Q: What does HSE06 give for ScNbO4 in P2/c?
A: The theoretical bandgap energy is 4.90 eV.
Experimentally, it has a band gap of 4.8 eV (monoclinic wolframite-type, powder, UV-vis diffuse reflectance).

Q: What does r2SCAN give for Cu2MgTiO4 in P2/c?
A: The mass density is 4.83 g/cm3, the energy relative to the most stable decomposition products is 16 meV per atom and the cohesive energy (E_coh) is 5.40 eV atom⁻¹.

Task: estimate the r2SCAN result for Pb3O4 in P21/c.
Answer: V/N 19.2 A^3/atom
Measurements on Pb3O4 (Pbam) find a volume of 18.17 Å³/atom (140 K, diffraction).

Task: estimate the r2SCAN result for the (13-1) surface of Nb6O in C2/m.
Answer: work function φ 4.42 eV

Task: estimate the r2SCAN result for the (001) surface of BaIr2B2 in I4/mmm.
Answer: surface formation energy 0.89 J/m²

Task: estimate the r²SCAN+rVV10 result for Mg6ZnAlSbTe7 in Pma2.
Answer: compression modulus 42 GPa

Q: What does r2SCAN give for LiAlSi2As4 in Pc?
A: The compression modulus is 64 GPa.

Q: What does HSE06 give for Ba9As2Se6 in Cmcm?
A: The theoretical direct gap E_g^dir is 1.63 eV and the theoretical band gap in the presence of spin-orbit coupling is 1.61 eV.

Q: What does r²SCAN+U give for Mg9Mo3O16 in P2?
A: The theoretical bandgap energy is 1.53 eV.

Q: What does r2SCAN give for Rb3BiO3 in P213?
A: The V/N is 24.2 A^3/atom.

Task: estimate the HSE06 result for CuBS2 in Pca21.
Answer: theoretical bandgap energy 3.09 eV
Experiment gives CuBS2 (I-42d) an optical gap of 3.61 eV (at an unstated temperature, by diffuse reflectance, on a powder).

Q: What does r2SCAN give for Co5Ga in C2/m?
A: The formation energy is -0.02 eV atom⁻¹.

Task: estimate the r2SCAN result for a (021) slab of Na2In2Te3 in C2/m.
Answer: surface formation energy 0.30 J/m²

Task: estimate the r²SCAN+U result for FeAl2O4 in I41/amd.
Answer: V/N 9.7 A^3/atom
Measurements on FeAl2O4 (Fd-3m) find a volume of 9.69 Å³/atom (diffraction).

Q: What does r2SCAN give for a (110) slab of Nb4Al in Fmmm?
A: The work function φ is 3.84 eV.

Task: estimate the r2SCAN result for the (100) surface of Zn4BeS5 in I-4m2.
Answer: surface formation energy 0.55 J/m²

Task: estimate the r2SCAN result for Mg38HgS39 in P4.
Answer: mass density 2.78 g/cm3, energy relative to the most stable decomposition products 37 meV per atom and cohesive energy (E_coh) 3.92 eV atom⁻¹

Q: What does r2SCAN give for Ti5ON4 in Immm?
A: The magnetic moment per atom is 0.00 Bohr magnetons per atom.

Q: What does r2SCAN give for Nb2AuSi2Sb2 in P-4m2?
A: The formation energy is -0.25 eV atom⁻¹.

Task: estimate the r2SCAN result for CuReO4 in Fd-3m.
Answer: formation energy -1.39 eV atom⁻¹

Q: What does r2SCAN give for MgRu16Zn2Si in C2/m?
A: The mass density is 10.77 g/cm3, the energy relative to the most stable decomposition products is 107 meV per atom, the cohesive energy (E_coh) is 5.51 eV atom⁻¹ and the DOS(E_F) is 0.71 per eV per atom.

Q: What does r2SCAN give for RhGe in Pm-3m?
A: The magnetic moment per atom is 0.20 Bohr magnetons per atom.

Q: What does r²SCAN+U give for La7Ni8InO16(O2)8 in P1?
A: The mass density is 5.62 g/cm3 and the energy relative to the most stable decomposition products is 189 meV per atom.

Task: estimate the RPBE result for a (001) slab of LaPd2Pb in Pmma.
Answer: C adsorption energy (RPBE) 3.87 eV, adsorption energy of CH3 calculated with the RPBE functional 1.12 eV and RPBE adsorption energy of C relative to that of CH3 2.76 eV

Q: What does r²SCAN+rVV10 give for NaGaSe2 in I4/mcm?
A: The magnetic moment per atom is 0.00 Bohr magnetons per atom.

Task: estimate the r2SCAN result for Sr15LaCr15PaO64 in P-4.
Answer: V/N 14.0 A^3/atom

Q: What does r2SCAN give for a (101) slab of Ba4AgHgGeSb in P4/mmm?
A: The ionisation energy is 2.55 eV.

Task: estimate the r2SCAN result for Ta4Ru5 in I4/mmm.
Answer: mass density 14.46 g/cm3, energy relative to the most stable decomposition products 88 meV per atom, cohesive energy (E_coh) 7.36 eV atom⁻¹ and DOS(E_F) 0.74 per eV per atom

Q: What does r2SCAN give for Ac2CuGa3 in P6/mmm?
A: The average energy of a set of vacancies is 1.64 eV.

Task: estimate the r2SCAN result for Co2Ni3P3 in I4/mmm.
Answer: G 79 GPa and Young's modulus (Y) 209 GPa

Q: What does HSE06 give for Pb2Ti4O9F2 in C2/m?
A: The theoretical direct gap E_g^dir is 4.08 eV.

Task: estimate the r²SCAN+rVV10 result for Cu2InGaTe2Se2 in C2.
Answer: G 25 GPa and Young's modulus (Y) 66 GPa